DFT results

According to DFT (r2SCAN), Fe2CoAl4 [C2/m, #12] has a volume of 14 Å³ per atom. At the the study of a defect (r²SCAN, against HSE06's band edges) level, F on O's site in Ba3(PO4)2 [R-3m] shows a defect's formation energy in mid-gap, under the growth that favours it of 1.26 eV. According to DFT (r2SCAN), AcSi2(110) surface [I41/amd, #141] has a surface energy of 0.8 J/m². According to DFT (r2SCAN), microcline KAlSi3O8 has a bulk modulus of 64 GPa. In the lab, KAlSi3O8 (P-1) shows a bulk modulus of 55.4 GPa (microcline, single crystal, 298 K, adiabatic). At the DFT (r2SCAN) level, the (13-1) surface of Zr15N16 [P-1] (slab: large) shows an adsorption energy of H by r2SCAN of -0.275 eV. According to hybrid DFT (HSE06), Cu16Cd7ZnSi8S32 [Cm, #8] has a magnetic moment of 0.0 μB per atom. According to a search for surface states (r²SCAN+rVV10), LaCuOTe (lanthanum copper oxytelluride) [P4/nmm, #129] (face: (0 0 1)) has a calculated gap at the face of 0.94 eV. According to DFT (r2SCAN), Mo2C [Pbcn] has a shear modulus of 156 GPa and a Young's modulus of 401 GPa. In the lab, Mo2C (Pbcn) shows a shear modulus of 139 GPa (ultrasonic pulse-echo) and a Young's modulus of 351 GPa (ultrasonic pulse-echo).